First-principles data

compound, symmetry, case, method, result, expt.
Co₃NiSi₄, "R3, #146", (0001) in-plane biaxial strain of -2%, DFT-PBEsol, unit-cell parameter a 6.091 Å; cell length c 7.774 Å; volumetric mass density 6.937 g/cm^3; average nearest-neighbor distance 2.281 Å; minimum distance from Si to its nearest neighbors 2.269 Å; maximum distance from Si to its first-shell neighbors 2.759 Å, -
Ti₂MoPtSi₄, "Pm, #6", (001) in-plane biaxial strain of +1%, DFT (r2SCAN), unit-cell parameter a 4.868 Å; cell length b 3.776 Å; cell length c 6.395 Å; volumetric mass density 7.061 g/cm^3; average nearest-neighbor distance 2.451 Å; minimum distance from Mo to its nearest neighbors 2.521 Å, -
PdCo2Ni, P21/m, +2% biaxial strain in the (100) plane, DFT-PBEsol, unit-cell parameter a 5.022 Å; cell length b 2.620 Å; cell length c 7.204 Å; volumetric mass density 9.912 g/cm^3; average nearest-neighbor distance 2.446 Å; minimum distance from Ni to its nearest neighbors 2.486 Å, -
ordered Co₂Hf₀.₅Zr₀.₅Si₂, "C2/m, #12", (100) in-plane biaxial strain of +0.75%, DFT-PBE, unit-cell parameter a 10.29 Å; cell length b 3.764 Å; cell length c 7.525 Å; volumetric mass density 7.562 g/cm^3; average nearest-neighbor distance 2.374 Å; minimum distance from Zr to its nearest neighbors 2.906 Å, -
rhombohedral MoS₂, -, -, PBE+D3(BJ), unit-cell parameter a 3.152 Å; cell length c 17.96 Å; volumetric mass density 5.161 g/cm^3; average nearest-neighbor distance 2.399 Å; minimum distance from Mo to its nearest neighbors 2.398 Å; maximum distance from Mo to its first-shell neighbors 2.399 Å, "a = 3.16, c = 18.45 Å (rhombohedral), density = 5.0098 g/cm³ (3R, single crystal)"
HfTiIr2Si4, Pm, +2% biaxial strain in the (001) plane, DFT-PBEsol, unit-cell parameter a 4.781 Å; cell length b 3.942 Å; cell length c 6.257 Å; volumetric mass density 10.18 g/cm^3; average nearest-neighbor distance 2.445 Å; minimum distance from Si to its nearest neighbors 2.423 Å, -
CuGaI₄, "P2/m, #10", -, r2SCAN+D3(BJ), unit-cell parameter a 6.710 Å; cell length b 4.018 Å; cell length c 6.905 Å; volumetric mass density 5.716 g/cm^3; average nearest-neighbor distance 2.787 Å; lattice parameter β (conventional cell) 90.22 °, -
orthorhombic MgGeN2, Pna21, +2% biaxial strain in the (100) plane, DFT (LDA), unit-cell parameter a 5.377 Å; cell length b 6.693 Å; cell length c 5.236 Å; volumetric mass density 4.404 g/cm^3; average nearest-neighbor distance 1.912 Å; minimum distance from N to its nearest neighbors 1.856 Å, "MgGeN2 (Pna21): a = 5.502, b = 6.625, c = 5.184 Å (293 K, powder XRD, on the paper's own axes); unstrained MgGeN2 (Pna21): density = 4.41 g/cm³ (X-ray density, X-ray powder diffraction)"